Simulation summary

mBEEF run on potassium silver vanadium oxide (KAg2VO4) (I-42m) (remark: doubtful: it includes the strain energy of another functional's geometry) finished: formation energy from the elements = -1.66 eV per atom
DFT-HSE06 run on PtNi2 (C2/m), Co substituting for Ni (next to 8 Ni and 4 Pt), 1 in 24 finished: average DOS within approximately ±0.4 eV of the Fermi level = 0.319 states/eV per atom, near-EF spin polarization = -34.35 %, total spin magnetic moment of the cell = 29.93 Bohr magnetons, largest on-site spin moment = 2.246 Bohr magnetons
DFT (LDA) run on ZrNiSi (P4/nmm) (remark: doubtful: it includes the strain energy of another functional's geometry) finished: formation energy from the elements = -0.91 eV per atom
optPBE-vdW run on Ir2In5, (001) film, about 11 Å thick, with La for the outermost In finished: average DOS within approximately ±0.2 eV of the Fermi level = 0.412 states/eV per atom
SCAN+rVV10 run on Te4O9 (R-3), substitutional Au on the Te site (6-fold site), on 1 of 8 sublattice sites finished: total spin magnetic moment of the cell = 1 Bohr magnetons, largest on-site spin moment = 0.086 Bohr magnetons
DFT-HSE06 run on potassium lithium zirconium telluride (K2Li2ZrTe4) (C222), zirconium-site vanadium, 1 in 4 finished: total spin magnetic moment of the cell = 1 Bohr magnetons, largest on-site spin moment = 1.385 Bohr magnetons
AM05 run on intermetallic Co2PdNi2, slab cut parallel to the (10-11) plane, about 9 Å thick (on the ordered crystal's own axes), with Cu for the outermost Pd finished: workfunction = 4.28 eV
HSE06+BSE run on BiMgS2Br (C2/m), (100) face, 6.3 Å film finished: Eb (lowest direct exciton) = 1.107 eV, energy of the lowest optically active exciton = 1.185 eV
DFT-HSE06 run on rhombohedral AlBiO3, Sb_Bi defect, 1 in 8 finished: computed widest gap in the density of states around EF = 3.856 eV, computed electronic gap between occupied and empty levels = 3.856 eV
BEEF-vdW run on Ta2W2Se7Te (Pm), Sc substituting for Ta (next to 5 Se and 1 Te), 1 in 4 (remark: doubtful: it includes the strain energy of another functional's geometry) finished: ΔE_sub = -0.43 eV
DFT-PBEsol run on BeHgS2 (Pna21), (100) surface, 12.8 Å film finished: E_surf = 0.38 J/m²
DFT-HSE06 run on Sc4S5Se (C2/m) finished: formation energy from the elements = -2.05 eV per atom
PBEsol+DMFT run on intermetallic HfCrRuAl (F-43m), Mo_Cr defect, 1 in 8 finished: largest local d moment surviving at long times in the paramagnet = 3.152 Bohr magnetons, largest instantaneous d-shell magnetic moment = 3.437 Bohr magnetons
AM05 run on rock-salt chromium nitride (remark: not the ground state) finished: average DOS within approximately ±0.4 eV of the Fermi level = 0.953 states/eV per atom, near-EF spin polarization = 58.72 %, largest on-site spin moment = 2.390 Bohr magnetons; vs experimental value: ordered moment 2.4 μB (for Cr, in the orthorhombic phase below the Néel point, by neutron diffraction)
PBEsol+DMFT run on stannite HgCu2SiTe4, Ti_Hg defect, 1 in 4 finished: largest local d moment surviving at long times in the paramagnet = 2.000 Bohr magnetons, largest instantaneous d-shell magnetic moment = 2.244 Bohr magnetons
DFT-r2SCAN run on YFe2Ge2 (I4/mmm), (100) surface, 7.9 Å film finished: magnetic moment per atom = 0.87 μB/atom